DFT results

With r2SCAN, we obtain for Cu₂Ca₃Si₃ [Cmcm] a volume of 20.9 Å³ per atom.
Calculations on Cs2Be2S3 [C2/c] with r²SCAN+rVV10 yield a volume of 28.6 Å³ per atom.
Calculations on Pt₄Pd₃Mo₂ [C2/m] with r2SCAN yield a volume of 15.0 Å³ per atom.
With r²SCAN+rVV10, we obtain for ammonium aluminium borohydride [Fddd] a volume of 8.3 Å³ per atom. When it is measured, the volume is 8.94 Å³/atom (240 K, diffraction).
With r2SCAN, we obtain for AuSi2As4 [I-42m] a volume of 21.8 Å³ per atom.
With r2SCAN, we obtain for PrCo(CN)6 [P63/mmc] a volume of 23.9 Å³ per atom.
Calculations on Gd₄CaON₄ [I4/m] with r2SCAN yield a volume of 15.2 Å³ per atom.
Calculations on Pd3Cu2Ga4 [C2/m] with r2SCAN yield a volume of 14.2 Å³ per atom.
Calculations on Os₂Ag₅Cl₁₂ [P1̄] with r²SCAN+rVV10 yield a volume of 24.0 Å³ per atom.
With r²SCAN+rVV10, we obtain for La2AgSb [P4/mmm] a volume of 28.8 Å³ per atom.
With r2SCAN, we obtain for ZnPd₂Zr₃ [P4mm] a volume of 18.5 Å³ per atom.
With r2SCAN, we obtain for Ta6Mo5Au [Immm] a volume of 16.8 Å³ per atom.
Calculations on ordered GaSe₀.₅S₀.₅ [P3̄m1] with r²SCAN+rVV10 yield a volume of 23.1 Å³ per atom.
Calculations on PbSr₅Te₆ [C2/m] with r²SCAN+rVV10 yield a volume of 36.6 Å³ per atom.
With r²SCAN+rVV10, we obtain for RaH2Cl4 [Fddd] a volume of 26.4 Å³ per atom.
With r²SCAN+rVV10, we obtain for SnYOSe₂ [P4/nmm] a volume of 22.2 Å³ per atom.
Calculations on Ba5RhSb2 [Pbam] with r²SCAN+rVV10 yield a volume of 38.4 Å³ per atom.
With r²SCAN+U, we obtain for Co3O2F4 [P21] a volume of 10.9 Å³ per atom.
With r²SCAN+rVV10, we obtain for Au₂ZnSiTe₄ [I4̄2m] a volume of 28.9 Å³ per atom.
Calculations on AlMgRbF₆ [Imma] with r2SCAN yield a volume of 13.7 Å³ per atom.
Calculations on Na2LiMnAs2 [Ibam] with r2SCAN yield a volume of 20.7 Å³ per atom.
With r2SCAN, we obtain for BiPbO₂At [I4mm] a volume of 23.4 Å³ per atom.
With r²SCAN+rVV10, we obtain for C3H8NaO6P [P21/c] a volume of 9.1 Å³ per atom. In experiments on it, the volume is 9.50 Å³/atom (150 K, diffraction).
With r2SCAN, we obtain for Ti₄CuS₈ [F4̄3m] a volume of 18.8 Å³ per atom.
With r2SCAN, we obtain for Ca2InTaO6 [P21/c] a volume of 12.5 Å³ per atom.
Calculations on BaCu2GaGe [P4/nmm] with r2SCAN yield a volume of 20.1 Å³ per atom.
Calculations on InRhLa [P2₁/m] with r2SCAN yield a volume of 23.2 Å³ per atom.
Calculations on BiBaF₆ [R3̄m] with r2SCAN yield a volume of 16.4 Å³ per atom.
Calculations on Na3PrCl6 [R3] with r²SCAN+rVV10 yield a volume of 26.5 Å³ per atom.
Calculations on HgCu₂Cl₄ [P4̄2m] with r2SCAN yield a volume of 24.1 Å³ per atom.
With r2SCAN, we obtain for Sr2Pd4Sn3As [P-4m2] a volume of 22.7 Å³ per atom.
With r2SCAN, we obtain for TaCoGa [P-62m] a volume of 14.0 Å³ per atom.